Simulation summary

compound; space group; system; theory; remark; result; observed
tetragonal KNa2BrF2; P4/mmm; -; r²SCAN; -; energy of formation -2.59 eV per atom; -
cubic Ba3InS4Br; P-43m; -; r²SCAN; -; "density 3.87 g/cm³; energy above competing phases 124 meV/atom; cohesive energy 4.31 eV/atom"; -
Cs4Zn2TeS3; Cm; -; HSE06; -; calculated band gap 3.42 eV; -
cubic Pb2CrOsO6; Fm-3m; -; r²SCAN; -; "largest atomic moment 2.26 μB; magnetisation 0.00 T; lead of parallel spins over the best other order -266 meV per magnetic atom"; -
monoclinic MgV3O4; C2/m; -; r2SCAN+U; -; net moment 0.00 μB per atom; -
rhombohedral Sc3Hg4C; R-3m; -; r²SCAN; -; "density 9.66 g/cm³; energy above competing phases 25 meV/atom; cohesive energy 3.13 eV/atom; states at Fermi level 0.75 per eV per atom"; -
trigonal NaIrPtP2; P3121; -; PBE; -; net moment 0.00 μB per atom; -
rhombohedral AlCrO3; R3c; double counting: following, kelvin: 600; PBEsol+DMFT at 600 K, paramagnetic; -; "gap of the paramagnet by DMFT 3.2 eV; paramagnet's largest lasting local moment along one axis by DMFT 2.9 μB; largest instantaneous local moment along one axis by DMFT 3.08 μB"; -
monoclinic Rb2CaPbO4; C2/m; -; r²SCAN; -; net moment 0.00 μB per atom; -
vacancy-ordered double perovskite cesium hexachlorogermanate; -; -; PBE; -; volume 33.1 Å³ per atom; volume = 29.56 Å³/atom (diffraction)
triclinic (ClO2F)2(Cl2)(ClF3)2; P-1; -; diffusion Monte Carlo on cohesion (with LDA's fixed nodes); -; cohesive energy by diffusion Monte Carlo 1.59 eV per atom; -
monoclinic Rb2Au7As4; C2; -; r²SCAN; -; energy of formation -0.24 eV per atom; -
monoclinic CsNaBe2O3; Cm; -; HSE06; -; calculated band gap 4.45 eV; -
tetragonal NaMn4O8; P41; element: Na; r2SCAN+U; -; mean voltage of taking out all its Na 3.13 V; -
rhombohedral Al2SiCN2; R3m; -; an optimally tuned hybrid; -; calculated band gap 3.63 eV; -
orthorhombic YNiGe; Imm2; spin-restricted; r²SCAN; -; "density 6.72 g/cm³; cohesive energy 5.01 eV/atom; states at Fermi level 0.746 per eV per atom"; -
tetragonal potassium tetrafluoroscandate; P4/mmm; -; r²SCAN; -; energy of formation -3.81 eV per atom; -
chalcopyrite silver aluminum selenide; -; -; r²SCAN; -; energy of formation -0.74 eV per atom; -
Li2Cu2GeO5; C2; -; r²SCAN; -; "density 4.60 g/cm³; energy above competing phases 156 meV/atom; cohesive energy 4.33 eV/atom"; -
Fe2Co4BeB2; I4/mcm; -; r²SCAN; -; energy of formation -0.20 eV per atom; -
tetragonal Co2Ni3Zn5; P4mm; -; r²SCAN; the magnetic order is undecided; "largest atomic moment 1.81 μB; magnetisation 0.00 T; size of the spin polarisation at Fermi level 0.0 %; lead of parallel spins over the best other order -1 meV per magnetic atom"; -
Ca2BeIrO6; Pc; -; r²SCAN; -; energy of formation -2.19 eV per atom; -
hexagonal LuAuO2; P63/mmc; -; DD-r2SCANH with spin-orbit coupling; -; calculated band gap 3.78 eV; -
orthorhombic MnNi2P; Cmcm; -; r2SCAN+rVV10; -; volume 11.7 Å³ per atom; -
monoclinic Cs2CoO2; C2/m; -; r2SCAN+rVV10; -; energy of formation -1.27 eV per atom; -
tetragonal MgZr3Nb6; P4/mmm; -; r²SCAN; -; "shear modulus 14 GPa; Young's modulus 40 GPa"; -
orthorhombic Co4InAs3; Imm2; -; r²SCAN; -; net moment 0.00 μB per atom; -
tetragonal Mn4Al5Si3; P4mm; -; r²SCAN; -; "largest atomic moment 0.93 μB; magnetisation 0.00 T; size of the spin polarisation at Fermi level 0.0 %; lead of parallel spins over the best other order -14 meV per magnetic atom"; -
cubic Ac3Cu3Sb4; I-43d; -; r2SCAN+rVV10; -; energy of formation -0.91 eV per atom; -
monoclinic copper(II) bromide; C2/m; -; r2SCAN+rVV10; -; "largest atomic moment 0.47 μB; magnetisation 0.00 T"; ordered moment = 0.39 μB (for Cu, 1.8 K, neutron powder diffraction)
orthorhombic Bi2VO5; Cmc21; -; r2SCAN+U+rVV10; the magnetic order is undecided; "largest atomic moment 0.68 μB; magnetisation 0.11 T; lead of parallel spins over the best other order 0.0 meV per magnetic atom"; -
tetragonal La5Pb3N; I4/mcm; -; PBE; -; volume 32.1 Å³ per atom; -